First-principles data

Within r²SCAN, monoclinic Fe2CsP6O18 (space group No. 8) is found to have a calculated lowest unoccupied minus highest occupied band energy on the Brillouin-zone sampling grid (can exceed the band gap, 0 if smaller than 0.1 eV) of 0.00 eV.
Within GGA-PBEsol, SiSn (space group Fmmm) (-3.6% biaxial strain in the (010) plane, other dimensions held) is found to have a minimum optical phonon frequency ω_min at the Γ point (imaginary modes negative) of 32.35 cm^-1.
hexagonal NbVC2 (space group No. 187) (at 15 GPa) was studied in PET-OMat-S (machine-learned potential), where its volume per atom equals 10.0 A^3/atom.
tetragonal Co6TiMgC2 (space group No. 123) was studied in MACE-MPA-0 (machine-learned potential), where its volume per atom equals 10.6 A^3/atom.
Within PET-OMat-S (machine-learned potential), cubic MnCo2Ti (space group No. 225) is found to have a minimum optical phonon frequency ω_min at the Γ point (imaginary modes negative) of 206.1 cm^-1.
orthorhombic ordered Zr0.5Ti0.5O2 (space group No. 65) (uniaxially strained by +1.5% along [001], zero transverse strain) was studied in rigid-ion Morse (force field), where its strain energy equals 3.617 meV/atom and its applied uniaxial stress (σ > 0 for tension) equals 6.557 GPa.
tetragonal CuSbF2Br2 (space group No. 99) was studied in DFT-LDA (remark: doubtful), where its minimum optical phonon frequency ω_min at the Γ point (imaginary modes negative) equals 27.66 cm^-1.
Within DFT-LDA, 3R-molybdenum(IV) selenide (space group No. 160) (-2% (0001) biaxial strain) is found to have a minimum optical phonon frequency ω_min at the Γ point (imaginary modes negative) of 173.9 cm^-1.
Experimentally, SrFCl (P4/nmm) has a C11 of 93.8 GPa (ultrasonic and Brillouin scattering) and a C12 of 29.6 GPa (ultrasonic and Brillouin scattering). Within GGA-PBE, matlockite-type SrFCl (space group No. 129) is found to have a Hill-averaged shear modulus GH of 22.67 GPa, an E_VRH of 58.59 GPa, a stiffness matrix element C11 of 81.66 GPa, a stiffness matrix element C12 of 25.07 GPa and a stiffness matrix element C13 of 36.43 GPa.
Within GGA-PBEsol, tetragonal ordered Ge0.25Si0.75 (space group No. 115) is found to have a ρ_calc of 3.155 g/cm^3, a mean nearest-neighbour distance of 2.368 Å, a unit-cell edge length a of 3.880 Å, a unit-cell parameter c of 5.484 Å and an average of the 4 shortest interatomic distances from the Ge site of 2.392 Å.
Within GGA-PBEsol, Chevrel-phase Mo6NaSe8 (+3% (10-10) biaxial strain) is found to have a DOS within ~0.4 eV of EF of 0.513 states/eV per atom, a strain energy of 8.072 meV/atom and a mean in-plane stress (negative in compression) of 2.299 GPa.
Within GGA-PBE, Li5SbO5 (space group C2/m) (-3% uniaxial strain along [001]) is found to have an electron band mass of 0.53 m0.
Within WC, tetragonal V2O2Se (space group No. 109) (at 4.5 GPa) is found to have a net spin moment of 0.00 μB/atom.
Within rev-vdW-DF2, orthorhombic ordered W0.75Mo0.25Se2 (space group No. 25) (uniaxial strain ε = +1.6% along [100]) is found to have a volume per atom of 20.8 A^3/atom.
monoclinic IrMo2HfO8 (space group No. 12) was studied in RPBE, where its DOS within ~0.4 eV of EF equals 0.324 states/eV per atom, its spin polarization ratio near the Fermi energy equals 72.99 % and its largest atomic spin magnetic moment equals 1.351 Bohr magnetons.
FeCoNi (space group P3m1) (+0.5% biaxial strain in the (0001) plane) was studied in PET-OMat-S (machine-learned potential), where its volume per atom equals 11.2 A^3/atom.
Within GGA-PBEsol, trigonal BiAuS2 (space group No. 156) is found to have an enthalpy of formation of 0.03 eV/atom.
Within r²SCAN, tetragonal MoTiN (space group No. 119) is found to have a DOS within ~0.4 eV of EF of 0.553 states/eV per atom.
Within PBE0@PBE, tetragonal ordered CaSn0.5Ge0.5F4 (space group No. 99) is found to have a calculated band gap of 5.54 eV.
tetragonal ordered Ba0.5Sr0.5HfO3 (space group No. 123) (at 9 GPa) was studied in GGA-PBE (remark: doubtful), where its harmonic average of the effective mass of holes over crystal directions equals 1.228 m0.
RbBiF4 (space group R-3m) (on the lattice of KBiF4) was studied in HSE06@PBE, where its calculated smallest valence-to-conduction band gap at the same k-point equals 6.096 eV.
Experiment gives unstrained Y2O3 (Ia-3) a volume of 14.91 Å³/atom (diffraction). Within GGA-PBE, rhombohedral Y2O3 (yttrium(III) oxide) (space group No. 167) (-0.75% (0001) biaxial strain) is found to have a volume per atom of 14.7 A^3/atom.
Within DFT-LDA, hexagonal TlSe (thallium monoselenide) (space group No. 194) (starting prototype: wurtzite) is found to have a DOS within ~0.2 eV of EF of 0.453 states/eV per atom, a Fermi velocity averaged over the Fermi surface of 5.898 10⁵ m/s and a relative energy vs. the I4/mcm polymorph of 72.95 meV/atom.
Within GGA-PBE, tetragonal Ga2Cd2Co (space group No. 141) is found to have a largest atomic spin magnetic moment of 0.000 Bohr magnetons.
tetragonal SnTiS4 (space group No. 82) was studied in PET-OMAD-S (machine-learned potential), where its enthalpy of formation equals -0.67 eV/atom.
rhombohedral Al2BiTiO6 (space group No. 146) (shear strain of +3% between the [11-20] and [1-100] directions) was studied in GGA-PBEsol, where its net spin moment equals 0.10 μB/atom.
As measured, W (Im-3m) has a volume of 15.85 Å³/atom (298 K, diffraction). Within GGA-PBEsol, body-centered cubic wolfram is found to have a volume per atom of 15.7 A^3/atom.
Within HSE, Cd2SeSO8 (space group Amm2) (on the lattice of Cu2SeSO8) is found to have a calculated smallest valence-to-conduction band gap at the same k-point of 5.043 eV.
Experiment gives Ag (Fm-3m) a bulk modulus of 100.7 GPa (fcc). Within WC, cubic Ag (elemental silver) (space group No. 225) is found to have an incompressibility of 131 GPa.
Within GGA-PBE, Ti2Mo2C3Si (space group P63/mmc) (-0.8% biaxial strain in the (0001) plane) is found to have a volume per atom of 11.6 A^3/atom.
monoclinic AgCu2Co (space group No. 10) was studied in GGA-PBE, where its volume per atom equals 13.3 A^3/atom.
Experimentally, GeTe (R3m) has an optical gap of 0.8 eV (crystalline, approximate absorption edge, probably Burstein-shifted above the true gap). Within GGA-PBEsol, α-GeTe (space group R3m) is found to have a calculated band gap of 0.38 eV.